Computed values

At the SevenNet-l3i5 (machine-learned potential) level, SrSbP (space group P4/nmm) shows a C$_{44}$ of 0.99 GPa and a ν$_{H}$ of 0.386.
At the PET-OMAD-S (machine-learned potential) level, AlB2-type WB$_{2}$ shows a C$_{44}$ of 130.3 GPa.
At the PBE level, rock salt LaSe (space group Fm-3m) shows a C$_{44}$ of 16.64 GPa, a ν$_{H}$ of 0.299, a longitudinal sound velocity v$_{l}$ (polycrystalline) of 4.201 km s⁻¹, a polycrystalline transverse sound velocity of 2.248 km s⁻¹ and a θ$_{D}$^el of 244.9 K. Measurements on it find a Debye temperature of 231 K (NaCl type, calorimetric, from specific heat at helium temperatures).
At the r2SCAN level, B1 HfN shows a C$_{44}$ of 122.6 GPa, a ν$_{H}$ of 0.259, a longitudinal sound velocity v$_{l}$ (polycrystalline) of 6.028 km s⁻¹, a polycrystalline transverse sound velocity of 3.440 km s⁻¹ and a θ$_{D}$^el of 503.0 K. In experiments on it, the C44 is 150 GPa (rock salt), the Poisson's ratio is 0.25 (cubic) and the Debye temperature is 421 K (calorimetric).
According to MACE-MPA-0 (machine-learned potential), CsTe$_{2}$Se$_{6}$ (space group R-3m) has a C$_{44}$ of 2.22 GPa, a ν$_{H}$ of 0.400, a longitudinal sound velocity v$_{l}$ (polycrystalline) of 2.314 km s⁻¹, a polycrystalline transverse sound velocity of 0.944 km s⁻¹ and a θ$_{D}$^el of 96.33 K.
At the PET-OMat-S (machine-learned potential) level, NiCo$_{2}$Fe$_{3}$ (space group P4/mmm) shows a C$_{44}$ of 105.5 GPa.
According to PET-OMat-S (machine-learned potential), Bi$_{2}$CoFeCa (space group I-4m2) has a C$_{44}$ of 20.32 GPa.
According to CHGNet 0.3.0 (machine-learned potential), ScLaBiRuO6 (space group R3) has a C$_{44}$ of 34.35 GPa, a ν$_{H}$ of 0.384, a longitudinal sound velocity v$_{l}$ (polycrystalline) of 4.515 km s⁻¹, a polycrystalline transverse sound velocity of 1.960 km s⁻¹ and a θ$_{D}$^el of 278.2 K.
According to PET-OMat-S (machine-learned potential), B$_{3}$N$_{2}$P (space group P3m1) has a C$_{44}$ of 201.7 GPa, a ν$_{H}$ of 0.207, an empirical Vickers hardness estimate of 26.99 GPa, a longitudinal sound velocity v$_{l}$ (polycrystalline) of 12.14 km s⁻¹, a polycrystalline transverse sound velocity of 7.376 km s⁻¹ and a θ$_{D}$^el of 1229 K.
At the PET-OMAD-S (machine-learned potential) level, NbGe$_{2}$ (space group I4/mmm) shows a C$_{44}$ of 123.5 GPa, a ν$_{H}$ of 0.221, a longitudinal sound velocity v$_{l}$ (polycrystalline) of 5.660 km s⁻¹, a polycrystalline transverse sound velocity of 3.387 km s⁻¹ and a θ$_{D}$^el of 443.1 K.
According to SevenNet-0+D3(BJ) (machine-learned potential), AlInCdO$_{4}$ (space group R3m) has a C$_{44}$ of 18.80 GPa, a ν$_{H}$ of 0.404, a longitudinal sound velocity v$_{l}$ (polycrystalline) of 5.697 km s⁻¹, a polycrystalline transverse sound velocity of 2.287 km s⁻¹ and a θ$_{D}$^el of 332.4 K.
According to PBEsol, CaF2-type In$_{2}$Pt has a C$_{44}$ of 32.15 GPa, a ν$_{H}$ of 0.372, a longitudinal sound velocity v$_{l}$ (polycrystalline) of 3.717 km s⁻¹, a polycrystalline transverse sound velocity of 1.679 km s⁻¹ and a θ$_{D}$^el of 201.8 K.
At the PBE level, ordered InP$_{0.5}$Sb$_{0.5}$ (space group P-4m2) (remark: doubtful) shows a C$_{44}$ of 29.57 GPa, a ν$_{H}$ of 0.292, an empirical Vickers hardness estimate of 3.346 GPa, a longitudinal sound velocity v$_{l}$ (polycrystalline) of 3.850 km s⁻¹, a polycrystalline transverse sound velocity of 2.087 km s⁻¹ and a θ$_{D}$^el of 220.2 K.
According to MACE-MPA-0 (machine-learned potential), ordered NbSe$_{0.5}$S$_{0.5}$ (space group P-6m2) has a C$_{44}$ of 120.1 GPa.
According to PET-OMAD-S (machine-learned potential), TaGaCGe (space group R3m) has a C$_{44}$ of 10.36 GPa.
At the MACE-MPA-0 (machine-learned potential) level, NiMoSi$_{2}$ (space group P4/mmm) shows a C$_{44}$ of 76.48 GPa, a ν$_{H}$ of 0.386, a longitudinal sound velocity v$_{l}$ (polycrystalline) of 6.950 km s⁻¹, a polycrystalline transverse sound velocity of 2.992 km s⁻¹ and a θ$_{D}$^el of 432.0 K.
At the r2SCAN level, Al$_{2}$NP (space group R3m) shows a C$_{44}$ of 57.68 GPa.
At the LDA level, wurtzite InSb (space group P6$_{3}$mc) (remark: doubtful) shows a C$_{44}$ of 17.50 GPa, a ν$_{H}$ of 0.303, an empirical Vickers hardness estimate of 3.179 GPa, a longitudinal sound velocity v$_{l}$ (polycrystalline) of 3.577 km s⁻¹, a polycrystalline transverse sound velocity of 1.902 km s⁻¹ and a θ$_{D}$^el of 195.8 K. As measured, InSb (F-43m) has a Poisson's ratio of 0.298 (isotropic average of measured elastic constants), a longitudinal speed of sound of 3.8 km/s, a transverse speed of sound of 1.91 km/s (293 K) and a Debye temperature of 203 K (referred to 0 K). As measured, InSb (sphalerite, F-43m) has a Vickers hardness of 220 kgf/mm² (square pyramid, H50).
At the PET-OMAD-S+D3(BJ) (machine-learned potential) level, TiHfS4 (space group P3m1) shows a C$_{44}$ of 12.76 GPa and a ν$_{H}$ of 0.253.
According to GFN1-xTB (tight binding), Ge$_{3}$C (space group P-4m2) has a C$_{44}$ of 50.31 GPa, a ν$_{H}$ of 0.286, an empirical Vickers hardness estimate of 7.405 GPa, a longitudinal sound velocity v$_{l}$ (polycrystalline) of 5.560 km s⁻¹, a polycrystalline transverse sound velocity of 3.045 km s⁻¹ and a θ$_{D}$^el of 385.4 K.
At the PBE level, MgGeN$_{2}$ (space group P3m1) shows a C$_{44}$ of 55.65 GPa, a ν$_{H}$ of 0.268, a longitudinal sound velocity v$_{l}$ (polycrystalline) of 7.246 km s⁻¹, a polycrystalline transverse sound velocity of 4.079 km s⁻¹ and a θ$_{D}$^el of 585.2 K.
According to PET-OMAD-S+D3(BJ) (machine-learned potential), AlNaSi$_{2}$N$_{4}$ (space group I-4) has a C$_{44}$ of 125.9 GPa, a ν$_{H}$ of 0.322, a longitudinal sound velocity v$_{l}$ (polycrystalline) of 9.429 km s⁻¹, a polycrystalline transverse sound velocity of 4.835 km s⁻¹ and a θ$_{D}$^el of 742.9 K.
According to MACE-MPA-0 (machine-learned potential), NbTi$_{3}$ZrN$_{5}$ (space group I4mm) has a C$_{44}$ of 91.30 GPa.
According to PET-OMat-S (machine-learned potential), ZrTi4N5 (space group R-3m) has a C$_{44}$ of 167.7 GPa.